LiCa2AgCl6 (space group R3, rhombohedral)
functional: HSE06
computed electronic band gap: 5.27 eV

Ta4Nb5 (space group P-3m1)
functional: HSE12s
computed electronic band gap: 0.00 eV

CsCdCoH6 (space group P312, trigonal)
functional: HSE06
computed electronic band gap: 3.48 eV

fcc argon, +1.6% equibiaxial strain in (111)
functional: HSE06+D3
computed electronic band gap: 10.16 eV
experiment: unstrained Ar (Fm-3m): band gap 14.2 eV (exciton series limit in absorption and reflection)

CoPtNiSi6 (space group P3m1, trigonal)
functional: WC
computed electronic band gap: 0.00 eV

TaAg8 (space group I4/mmm, tetragonal), -0.8% equibiaxial strain in (001)
functional: HSE06
computed electronic band gap: 0.00 eV

EuAu (space group Cmcm, orthorhombic), -0.8% equibiaxial strain in (001)
functional: r2SCAN
computed electronic band gap: 0.00 eV

chalcopyrite silver thiogallate, under biaxial strain of +1.6% in the (100) plane, other dimensions fixed
functional: evGW0@r2SCAN
computed electronic band gap: 2.33 eV
experiment: unstrained AgGaS2 (I-42d): band gap 2.7 eV (77 K, photoluminescence excitation)

Pb3CdSnTe5 (space group R3m), +0.8% biaxial strain in the (0001) plane
functional: r2SCAN
computed electronic band gap: 0.59 eV

MoCoNi2Si5 (space group Imm2, orthorhombic)
functional: r2SCAN
computed electronic band gap: 0.00 eV

Ba2LaSbO6 (space group P4/mmm)
functional: TPSS
computed electronic band gap: 0.00 eV

Pb3Cd2Se5 (space group R-3m, rhombohedral)
functional: TM
computed electronic band gap: 0.74 eV